Q: What does optB86b-vdW give for a two-dimensional crystal of SnCl₂ in C2/m (1L) (remark: doubtful: the cells may differ in a second way, such as a distortion that only some of them made, so their differences needn't come from the stated change)?
A: The IP is 6.5 eV.
Experimentally, SnCl2 (Pnma) has an ionisation energy of 6.6 eV (film, UPS).